We ran PET-OMat-S (machine-learned potential) on Co₂GaMn (Pm3̄m) and found that its transverse speed of sound in a polycrystal is 3.115 km/s and its elastic Debye temperature is 456.0 K. In the lab, Co2GaMn (L21 full Heusler, Fm-3m) shows a Debye temperature of 360 K (single crystal, calorimetric, specific heat).
We ran DFT (r2SCAN) on HgPb₄S₃Se₂ (I4/mmm) and found that its median energy of the optical transitions is 3.093 eV.
When TiRh2Al5 (P2/m) is calculated with MACE-MPA-0 (machine-learned potential), the shear modulus (Hill average) is 54.83 GPa, the Young's modulus (Hill average) is 145.7 GPa, the Poisson's ratio (Hill average) is 0.328, the longitudinal speed of sound in a polycrystal is 6.246 km/s, the transverse speed of sound in a polycrystal is 3.159 km/s and the elastic Debye temperature is 430.6 K.
We ran DFT (PBEsol) on Ga₃In₃P₂Sb₄ (Cm) ((001) in-plane biaxial strain of +1.5%) and found that its lattice constant a is 7.528 Å, its lattice constant b is 13.14 Å, its lattice constant c is 7.445 Å, its density is 5.270 g/cm³, its mean distance to the nearest neighbour is 2.554 Å and its shortest distance from P to its first shell of neighbours is 2.466 Å.
We ran DFT (r2SCAN) on Cr5Ir (P4/mmm) (-3% biaxial strain in the (100) plane) (remark: doubtful) and found that its lattice constant c is 8.782 Å, its density is 9.718 g/cm³, its mean distance to the nearest neighbour is 2.539 Å, its shortest distance from Ir to its first shell of neighbours is 2.612 Å, its longest distance from Ir to its first shell of neighbours is 3.063 Å and its strain normal to the (100) plane is 3.414 %.
We ran DFT (r2SCAN) on NiRhRu₄ (P3m1) (at p = 2.5 GPa) and found that its density of states within about 0.2 eV of the Fermi level is 0.973 states/eV per atom.
We ran AM05 on hexagonal zinc telluride (P6₃mc) ((112̄0) in-plane biaxial strain of -3%) and found that its theoretical band gap is 1.24 eV. When ZnTe (P63mc) is measured, the band gap is 2.3 eV (nanostructure, micro-photoluminescence of single nanowires at room temperature).
When As₄BaO₁₆SrZr₂ (C2/m) (shear strain of +2.4% between the [010] and [001] directions) is calculated with hybrid DFT (HSE06), the theoretical smallest direct gap is 5.514 eV.
We ran HSE12 on Hf3Si5Ge (C2) and found that its volume is 16.2 Å³/atom.
We ran DFT (PBEsol) on Mg₂Se₄Si (P3̄m1) (remark: doubtful) and found that its static permittivity is 12.1.
We ran hybrid DFT (HSE06) on GeNiRu₃Si₂Zr₂ (Amm2) and found that its theoretical band gap is 0.00 eV.
When dibromogermane (C2/c) is calculated with r2SCAN+D3(BJ), the volume is 22.5 Å³/atom.
We ran DFT (r2SCAN) on ReTe2 (P63/mmc) (remark: doubtful: it includes the strain energy of another functional's geometry) and found that its energy of formation is 0.15 eV/atom.
We ran hybrid DFT (HSE06) on CoO₆Sr₃Zn (R3̄c) (antiferromagnetic order between adjacent (0001) planes) and found that its net moment is 0.00 μB/atom.
We ran DFT (PBEsol) on CuK₅O₂Te (P4/mmm) and found that its volume is 28.2 Å³/atom.
We ran DFT (r2SCAN) on ordered GaAs₀.₂₅Sb₀.₇₅ (I4̄2m) and found that its energy of formation is -0.27 eV/atom.
When 8H-zinc(II) sulfide ((112̄0) in-plane biaxial strain of -1.2%) is calculated with Stillinger-Weber (force field), the energy relative to the unstrained cell is 1.828 meV/atom and the mean in-plane stress, positive in tension is -1.298 GPa.
We ran DFT (PBEsol) on CoNi3In2 (Cm) and found that its mean distance from the Ni site to its 12 nearest neighbours is 2.664 Å.
We ran hybrid DFT (HSE06) on Pt₅Sn₂ (P4/mmm) and found that its density of states within about 0.2 eV of the Fermi level is 0.156 states/eV per atom, its shear modulus (Hill average) is 67.50 GPa, its Young's modulus (Hill average) is 181.6 GPa, its elastic constant C11 is 261.7 GPa, its elastic constant C12 is 145.6 GPa and its elastic constant C13 is 174.2 GPa.
When CoHfIrSc (F4̄3m) ((110) in-plane biaxial strain of -1%) is calculated with MS-PBEl, the density of states within about 0.2 eV of the Fermi level is 0.327 states/eV per atom, the mean Fermi velocity is 4.898 10⁵ m/s, the spin polarisation near the Fermi level is 64.16 % and the largest spin moment on one atom is 1.382 μB.
When In2Al2NAs3 (P3m1) is calculated with vdW-DF-C09, the volume is 22.5 Å³/atom.
When CoGeIrMo (F4̄3m) is calculated with DFT (PBEsol), the elastic constant C44 is 107.3 GPa, the Poisson's ratio (Hill average) is 0.387, the longitudinal speed of sound in a polycrystal is 5.220 km/s, the transverse speed of sound in a polycrystal is 2.242 km/s and the elastic Debye temperature is 319.4 K.
When Ba₄Se₃ (R3̄m) is calculated with hybrid DFT (HSE06), the bulk modulus is 27 GPa.
When Cu₂NiSn (R3m) (at p = 2.5 GPa) is calculated with hybrid DFT (HSE06), the density of states within about 0.2 eV of the Fermi level is 0.309 states/eV per atom.